Within GGA-PBEsol, ZrCaO3 [Cmcm, No. 63] is found to have a volume of 12.9 Å³ per atom. Measurements on ZrCaO3 (Pm-3m) find a volume of 12.99 Å³/atom (diffraction).

CaMgY2O8 [Cm] was studied in MACE-MPA-0 (machine-learned potential), where its volume equals 13.6 Å³ per atom.

PtLa4O8 [Cmmm, No. 65] was studied in r2SCAN meta-GGA, where its volume equals 14.5 Å³ per atom.

SnLi4SiS6 [P1, No. 1] (under uniaxial strain of +3% in the [100] direction) was studied in HSE06 hybrid DFT, where its volume equals 21.0 Å³ per atom.